Calculated properties

Calculations on RbScF$_2$BrCl (space group No. 139) with BEEF-vdW yield a volume per atom of 25.7 Å3/atom.

Experiment gives CdO (Fm-3m) a volume of 12.95 Å³/atom (diffraction). With AM05, we obtain for cadmium monoxide (space group No. 223) a volume per atom of 20.2 Å3/atom.

With HISS, we obtain for Ag$_2$HgSiSe$_4$ (space group No. 121) a volume per atom of 25.7 Å3/atom.

With r²SCAN, we obtain for Cs$_2$SnBrCl$_3$I$_2$ (space group No. 42) a volume per atom of 37.8 Å3/atom.

With SevenNet-0+D3(BJ) (machine-learned potential), we obtain for Bi$_3$SbS$_3$Te$_3$ (space group No. 6) (-0.8% uniaxial strain parallel to [010]) a volume per atom of 28.9 Å3/atom.

Calculations on Co$_2$SnPb$_3$ (space group No. 42) with HSE yield a volume per atom of 19.7 Å3/atom.

With r²SCAN+SOC, we obtain for Ba$_2$Rh$_2$Zn (space group No. 166) a volume per atom of 33.2 Å3/atom.

Calculations on Rb$_2$YScS$_4$ (space group No. 10) with r²SCANh yield a volume per atom of 25.8 Å3/atom.

Experimentally, Ga2O3 (C2/m) has a volume of 10.44 Å³/atom (273 K, diffraction). Calculations on beta-gallium sesquioxide (space group No. 12) with r²SCAN yield a volume per atom of 10.6 Å3/atom.

With r²SCAN-L, we obtain for Mg3CdTe4 (space group P-43m) a volume per atom of 33.8 Å3/atom.

With r²SCAN, we obtain for magnesium metastannate (space group No. 12) a volume per atom of 11.8 Å3/atom.

With optB88-vdW, we obtain for VMnAl (space group No. 107) a volume per atom of 12.8 Å3/atom.